Compound; Symmetry; Case; Functional; Remark; Result; experiment
tetragonal Ti2Ca3O7; I4/mmm; -; HSE06 hybrid DFT; -; volume 11.9 Å³ per atom; -
2H-TaS2; P63/mmc; +1.5% uniaxial strain along [11-20]; HSE06+D3(BJ); without LO-TO splitting; highest zone-center phonon 421 cm⁻¹; unstrained TaS2 (2H, P63/mmc): highest zone-centre phonon = 400 cm⁻¹ (Raman spectroscopy)